formula  space group  system  functional  remark  result  measured
SrZrO3  Imma  -  PBEsol  -  mass density 5.477 g/cc; mean nearest-neighbour distance 2.170 Å; a 5.801 Å; b lattice parameter 8.145 Å; c lattice constant 5.822 Å; minimum Zr–neighbor distance d_min 2.089 Å  SrZrO3 (Pnma): density = 5.48 g/cm³
Ca3SiO  Imma  -  r2SCAN  -  mass density 2.631 g/cc; mean nearest-neighbour distance 2.505 Å; a 6.636 Å; b lattice parameter 9.388 Å; c lattice constant 6.658 Å; average Si-site bond length (12 nearest neighbors) 3.325 Å  a = 6.67, b = 9.43, c = 6.67 Å (powder X-ray diffraction, on the paper's own axes)
Sr2HfNbO6  P4/mmm  -  PBEsol  -  mass density 6.706 g/cc; mean nearest-neighbour distance 2.186 Å; a 4.066 Å; c lattice constant 8.129 Å; average Hf-site bond length (6 nearest neighbors) 2.045 Å  -
rock-salt KCl  -  ε_biax = -3.6% in the (001) plane  PBE  -  mass density 2.023 g/cc; mean nearest-neighbour distance 3.076 Å; shortest bond length from K to its first coordination sphere 3.076 Å; distance from potassium to the furthest atom in its first coordination sphere 3.233 Å; εzz (z normal to the (001) plane) 1.307 %  unstrained KCl (Fm-3m): density = 1.98 g/cm³ (specific gravity)
MnRu3  P4/mmm  -  PBEsol  doubtful  mass density 11.73 g/cc; mean nearest-neighbour distance 2.566 Å; a 2.636 Å; c lattice constant 7.298 Å; average Ru-site bond length (8 nearest neighbors) 2.611 Å  -
MnNbGe2  P21  -  PBEsol  -  mass density 8.109 g/cc; mean nearest-neighbour distance 2.490 Å; a 4.925 Å; b lattice parameter 4.932 Å; c lattice constant 4.942 Å; β (conventional cell) 90.45 °  -
KAgMnS2  I-4m2  -  PBEsol  not the ground state  mass density 4.048 g/cc; mean nearest-neighbour distance 2.687 Å; a 4.051 Å; c lattice constant 13.30 Å; average Ag-site bond length (4 nearest neighbors) 2.506 Å  -
HgMg2S3  P63mc  -  PBE  -  mass density 3.930 g/cc; mean nearest-neighbour distance 2.487 Å; a 4.102 Å; c lattice constant 20.03 Å; average Mg-site bond length (4 nearest neighbors) 2.481 Å  -
wurtzite AlP  P63mc  -  PBEsol  -  mass density 2.355 g/cc; mean nearest-neighbour distance 2.365 Å; a 3.859 Å; c lattice constant 6.336 Å; average Al-site bond length (4 nearest neighbors) 2.368 Å  AlP (zincblende, F-43m): density = 2.42 g/cm³ (298 K)
PbY2ZrO6  I-42m  -  PBEsol  -  mass density 6.671 g/cc; mean nearest-neighbour distance 2.200 Å; a 5.691 Å; c lattice constant 8.797 Å; average Y-site bond length (6 nearest neighbors) 2.210 Å  -
PbB2VO6  R-3  -  PBEsol  -  mass density 5.641 g/cc; mean nearest-neighbour distance 1.550 Å; a 4.899 Å; c lattice constant 15.96 Å; average V-site bond length (6 nearest neighbors) 1.919 Å  -
NbNiSi  F-43m  -  PBEsol  -  mass density 6.752 g/cc; mean nearest-neighbour distance 2.430 Å; a 5.612 Å; average Nb-site bond length (4 nearest neighbors) 2.430 Å  -
ordered In0.5Sc0.5N  P3m1  -  PBE  -  mass density 5.122 g/cc; mean nearest-neighbour distance 2.132 Å; a 3.586 Å; c lattice constant 21.87 Å; average Sc-site bond length (4 nearest neighbors) 2.120 Å  -
WSeTe  P63mc  -  r²SCAN+rVV10  -  mass density 9.355 g/cc; mean nearest-neighbour distance 2.605 Å; a 3.422 Å; c lattice constant 13.67 Å; average W-site bond length (6 nearest neighbors) 2.633 Å  -
CsCl-type CoAl  -  ε_biax = -1% in the (001) plane  PBE  -  mass density 6.223 g/cc; mean nearest-neighbour distance 2.460 Å; shortest bond length from Co to its first coordination sphere 2.460 Å; distance from cobalt to the furthest atom in its first coordination sphere 2.460 Å; εzz (z normal to the (001) plane) 0.939 %  unstrained CoAl (Pm-3m): density = 6.04 g/cm³ (given as specific gravity)
TaReSe4  P-6m2  -  PBE+D3(BJ)  -  mass density 9.326 g/cc; mean nearest-neighbour distance 2.551 Å; a 3.385 Å; c lattice constant 12.26 Å; average Ta-site bond length (6 nearest neighbors) 2.585 Å  -